First-principles data

r²SCAN predicts that BCuO$_{5}$Pa (space group C2/c, No. 15) has a calculated least direct gap of 1.54 eV and a calculated band gap with spin-orbit coupling of 1.49 eV.
HSE gives olivine-type Mn$_{2}$S$_{4}$Si a calculated least direct gap of 2.52 eV.
HSE gives F$_{8}$Hg$_{2}$In (space group C2/m, No. 12) a calculated least direct gap of 0.83 eV and a calculated band gap with spin-orbit coupling of 0.84 eV.
HSE predicts that NH$_{4}$La(C$_{2}$O$_{4}$)$_{2}$ (space group P2$_{1}$/c, No. 14) has a calculated least direct gap of 4.90 eV and a calculated band gap with spin-orbit coupling of 4.87 eV.
HSE gives trimagnesium dinitride (Mg$_{3}$N$_{2}$) (space group P6$_{3}$/mmc, No. 194) a calculated least direct gap of 2.51 eV and a calculated band gap with spin-orbit coupling of 2.50 eV. Experimentally, Mg3N2 (Ia-3) has a band gap of 2.8 eV. Experimentally, Mg3N2 (anti-bixbyite, Ia-3) has a band gap of 2.8 eV.
HSE predicts that O$_{8}$PuRhSc$_{2}$ (space group Cmmm, No. 65) has a calculated least direct gap of 1.69 eV.
HSE predicts that SrNi(CN)4·5H2O (space group C2/m) has a calculated least direct gap of 3.77 eV and a calculated band gap with spin-orbit coupling of 3.76 eV.
HSE predicts that BiO$_{6}$Ra$_{2}$Y (space group Fm$\bar{3}$m, No. 225) has a calculated least direct gap of 3.58 eV, a calculated band gap with spin-orbit coupling of 3.61 eV and a calculated least direct gap with spin-orbit coupling of 3.61 eV.